First-principles data

At the rev-vdW-DF2 level, the (010) facet of Sr<sub>3</sub>As<sub>4</sub> (Fdd2) (slab thickness = 8.9 Å) shows a theoretical direct band gap of 0.738 eV. According to r2SCAN+D3(BJ), α-gallium germanium telluride has a theoretical direct band gap of 0.335 eV. According to HSE06@PBE, the (111) facet of strontium hydride (Fm-3m) (slab thickness = 6.8 Å) has a theoretical direct band gap of 4.035 eV. According to r2SCAN, the (010) surface of In2AlP2Sb (Imm2) (8.6 Å film) has a theoretical direct band gap of 0.994 eV. According to PBE0@PBE, a two-dimensional crystal of Sb<sub>2</sub>STe<sub>2</sub> (R3m) (layer count 2) has a theoretical direct band gap of 1.149 eV. At the LAK level, NaBeAs (P63/mmc) shows a theoretical direct band gap of 2.383 eV. At the WC level, the (10-11) facet of lonsdaleite (carbon) (film thickness: 4.8 Å, termination: H) shows a theoretical direct band gap of 3.132 eV. In the lab, bulk C (Fd-3m) shows a smallest direct gap of 7.3 eV (ultraviolet reflectance with Kramers-Kronig analysis). According to HSE06@PBE, a two-dimensional crystal of W<sub>2</sub>Se<sub>3</sub>Te (Pmn2<sub>1</sub>) (number of layers: 1) has a theoretical direct band gap of 1.996 eV. According to r2SCAN+rVV10, a two-dimensional crystal of BiSbS<sub>3</sub> (C2/m) (layer count 2) has a theoretical direct band gap of 1.119 eV. At the HSE06@PBE level, a two-dimensional crystal of 1T-tin diselenide (number of layers: 1) shows a theoretical direct band gap of 1.756 eV. Experimentally, bulk SnSe2 (P-3m1) has a smallest direct gap of 1.62 eV (optical measurement). At the HSE06 level, the (110) surface of rock-salt CaSe (Fm-3m) (10.5 Å film) shows a theoretical direct band gap of 2.598 eV. When bulk CaSe (Fm-3m) is measured, the smallest direct gap is 4.9 eV. According to PBE, HfTiS<sub>4</sub> (Pc) has a theoretical direct band gap of 0.611 eV. At the PBEsol level, the (10-10) facet of hexagonal indium nitride (slab thickness = 9.2 Å) shows a theoretical direct band gap of 0.339 eV. In experiments on bulk InN (P63mc), the band gap is 0.7 eV (approximate). According to HSE06@PBE, the (010) surface of SnGeO4 (P21/c) (4.7 Å film) has a theoretical direct band gap of 3.530 eV. At the PBEsol level, the (100) facet of AlGaN<sub>2</sub> (Pca2<sub>1</sub>) (slab thickness = 11.0 Å) shows a theoretical direct band gap of 2.160 eV. According to PBEsol, the (111) facet of cuprous oxide (Pn-3m) (slab thickness = 12.4 Å) has a theoretical direct band gap of 0.430 eV. In the lab, bulk Cu2O (cuprite, Pn-3m) shows a band gap of 2.06 eV.